crystal, space group, case, functional, remark, V/N [Å3/atom], observed
orthorhombic Mo₃WO₈, Immm, at 20 gigapascals, GGA-PBEsol, -, 10.3, -
InGa6AlN8, P-42m, +2.4% biaxial strain in the (001) plane, GFN1-xTB (tight binding), -, 13.6, -
orthorhombic CdHg₄Te₅, Imm2, -, GGA-PBEsol, -, 34.5, -
SnGe3S4, Cmmm, -, MACE-MPA-0 (machine-learned potential), -, 21.5, -
tetragonal BiScO₃, P4mm, -, CHGNet 0.3.0 (machine-learned potential), -, 14.9, BiScO3 (C2): volume = 13.73 Å³/atom (diffraction)
tetragonal Pb₂ZrTiO₆, P4mm, -3.6% isotropic strain within the (100) plane, GGA-PBE, -, 13.6, -
monoclinic Ti₂PtPdSi₄, Pm, +1% [010] uniaxial strain, r²SCAN, -, 14.8, -
trigonal Hf₅NbN₆, P-3m1, -1% isotropic strain within the (0001) plane, PET-OMAD-S (machine-learned potential), -, 11.1, -
cubic MgPt₂, Fd-3m, -, PET-OMAD-S (machine-learned potential), -, 16.9, -
h-BN, P6₃/mmc, -, GFN1-xTB (tight binding), -, 9.2, volume = 9.04 Å³/atom (diffraction)
trigonal LaAgOS, P3m1, +3.6% [1-100] uniaxial strain, PET-OMAD-S (machine-learned potential), -, 21.4, unstrained LaAgOS (P4/nmm): volume = 18.74 Å³/atom (diffraction)
rhombohedral MnNiTe₂, R-3m, -, optB88-vdW, doubtful, 21.1, -